Calculated properties

Q: What does revPBE give for the tetragonal NaCuSe (1 0 0) surface (space group P4/nmm) (film 8.1 angstroms in thickness)?
A: The theoretical band gap is 0.3 eV.

Q: What does GW (G0W0@PBE) give for rhombohedral ScGaAl2O6 (space group R3)?
A: The theoretical band gap is 7.0 eV.

Q: What does DFT (PBE) give for the orthorhombic Be3ZnO4 (1 1 0) surface (space group Amm2) (film 5.1 angstroms in thickness)?
A: The theoretical band gap is 3.3 eV.

Task: estimate the r2SCAN+SOC result for the rhombohedral HfTaC2 (11-20) surface (space group R-3m) (film 9.7 angstroms in thickness).
Answer: theoretical band gap 0.0 eV

Q: What does HSEsol give for B-tantalum(V) oxide?
A: The theoretical band gap is 4.6 eV.
As measured, Ta2O5 (Amm2) has a band gap of 4.0 eV (powder, diffuse reflectance).

Task: estimate the r2SCAN+D3(BJ) result for a sheet of BiSbTe3 (space group R3m) (3 layers).
Answer: theoretical band gap 0.5 eV

Q: What does DFT (PBEsol) give for the trigonal WMoN2 (10-10) surface (space group P-3m1) (film 7.3 angstroms in thickness)?
A: The theoretical band gap is 0.0 eV.

Q: What does HSE06 hybrid DFT give for the (110) surface of zinc-blende HgSe (space group F-43m) (4.3 Å film)?
A: The theoretical band gap is 1.9 eV.
Experiment gives bulk HgSe (F-43m) a band gap of 0.0 eV (zero-gap material).

Q: What does HSE06@PBE give for a sheet of Ga2TeS?
A: The theoretical band gap is 1.5 eV.

Task: estimate the DFT (PBE) result for a two-dimensional structure of Zr4Se4Te3S (remark: doubtful: the gap is so narrow that the bands may be crossed or inverted).
Answer: theoretical band gap 0.1 eV

Q: What does PBE+D3(BJ) give for the zinc-blende indium mononitride (1 1 0) surface (film 10.7 angstroms in thickness)?
A: The theoretical band gap is 0.4 eV.
When bulk InN (zincblende, F-43m) is measured, the band gap is 0.61 eV (direct).

Q: What does HSE06@PBE give for monoclinic GeSi2O6 (space group C2)?
A: The theoretical band gap is 6.7 eV.

Q: What does HSE06 hybrid DFT give for the trigonal Mg2CdZnO4 (11-20) surface (space group P3m1) (film 8.3 angstroms in thickness)?
A: The theoretical band gap is 3.1 eV.

Task: estimate the DFT (PBE) result for the (11-20) surface of MgHgO2 (space group P3m1) (8.4 Å film).
Answer: theoretical band gap 1.0 eV

Task: estimate the DFT (PBE) result for rock-salt magnesium selenide (space group Fm-3m).
Answer: theoretical band gap 1.8 eV
Measurements on MgSe (zinc blende, F-43m) find a band gap of 4.05 eV (300 K).

Q: What does r2SCAN meta-GGA give for the tetragonal In5P3Bi2 (1 0 0) surface (space group I-4m2) (film 4.4 angstroms in thickness)?
A: The theoretical band gap is 0.9 eV.